DFT results

r2SCAN+rVV10 predicts that CdCl6DyIn in #163 (remark: 4f levels left out) has an energy above hull of 40 meV/atom and a density of 3.71 g/cm³.
Experimentally, BiFO (P4/nmm) has an optical gap of 3.67 eV (from a Tauc plot for an indirect gap, at an unstated temperature, by diffuse reflectance, on a powder). DFT-HSE06 predicts that zavaritskite (BiFO) has a calculated band gap of 3.83 eV.